Calculated properties

At the DFT-PBE level, orthorhombic Sr₂Ca₂Fe₄Ge₃ (Cmcm, no. 63) shows a heat of formation of -0.17 eV/atom.
According to revPBE, rhombohedral sodium bismuth sulfide (NaBiS₂) (R-3m, no. 166) has a heat of formation of -0.76 eV/atom.
According to DFT-PBE, rhombohedral TaMoC₂ (R-3m, no. 166) (remark: doubtful: it includes the strain energy of another functional's geometry) has a heat of formation of -0.25 eV/atom.
According to DFT-r2SCAN, tetragonal SnGeSeTe (P4/mmm, no. 123) has a heat of formation of -0.16 eV/atom.
At the PBE+D3(BJ) level, trigonal AuGaS₂ (P3m1, no. 156) shows a heat of formation of -0.27 eV/atom.
At the r²SCAN+rVV10 level, orthorhombic HfGeSn₂O₈ (Pmm2, no. 25) shows a heat of formation of -2.18 eV/atom.
At the DFT-PBE level, trigonal MnNiSb₂ (P-3m1, no. 164) (remark: not the ground state) shows a heat of formation of -0.12 eV/atom.
According to PBE+D3(BJ), hexagonal AsVSe₄ (P-6m2, no. 187) has a heat of formation of -0.25 eV/atom.
According to RPBE, trigonal MgZn₄SnO₆ (P3m1, no. 156) (remark: doubtful: it includes the strain energy of another functional's geometry) has a heat of formation of -1.47 eV/atom.
At the DFT-PBEsol level, pyrochlore Lu2Ge2O7 (Fd-3m) shows a heat of formation of -2.68 eV/atom.
At the rev-vdW-DF2 level, hexagonal FeBNP (P-6m2, no. 187) (remark: not the ground state) shows a heat of formation of 0.19 eV/atom.
At the DFT-PBEsol level, In8P3As5 (Pm) (Pm order with 54% unlike pairs) shows a heat of formation of -0.20 eV/atom.
According to DFT-PBEsol, tetragonal GeInSbSe₄ (I-4m2, no. 119) has a heat of formation of -0.25 eV/atom.
According to r²SCAN+rVV10, trigonal Ca₂Bi₂Se₅ (P-3m1, no. 164) (remark: doubtful: it includes the strain energy of another functional's geometry) has a heat of formation of -1.26 eV/atom.
According to PET-OMat-S (machine-learned potential), rhombohedral Ca₃Mg₃Gd₂ (R-3m, no. 166) has a heat of formation of 0.03 eV/atom.
According to LAK, orthorhombic Cd₂Sn₂S₂TeSe (Pmm2, no. 25) (remark: doubtful: it includes the strain energy of another functional's geometry) has a heat of formation of -0.44 eV/atom.
According to DFT-PBEsol, Zn2SeTe (R3m) has a heat of formation of -0.51 eV/atom.
According to DFT-PBE, Zr2Au3In3 (Amm2) (remark: doubtful: it includes the strain energy of another functional's geometry) has a heat of formation of -0.32 eV/atom.
According to DFT-PBEsol, K2CdZnAs2 (P-6m2) has a heat of formation of -0.39 eV/atom.
According to DFT-PBE, rutile titanium dioxide has a heat of formation of -3.03 eV/atom. Experimentally, it has a formation enthalpy of -945 kJ/mol (rutile, 298 K).
At the DFT-PBE level, Fe2VAs3 (Pm) shows a heat of formation of -0.28 eV/atom.
According to SevenNet-l3i5 (machine-learned potential), 6H-silicon carbide (P6₃mc, no. 186) (P63mc before relaxation) has a heat of formation of -0.27 eV/atom. Experimentally, it has a formation enthalpy of -74.5 kJ/mol (6-layer polytype, at 298 K, by electromotive force measurements).
According to LAK, ZrHfO4 (P-4m2) (remark: doubtful: it includes the strain energy of another functional's geometry) has a heat of formation of -3.84 eV/atom.
According to PET-OMat-S (machine-learned potential), CsCl-type MnPd has a heat of formation of -0.21 eV/atom.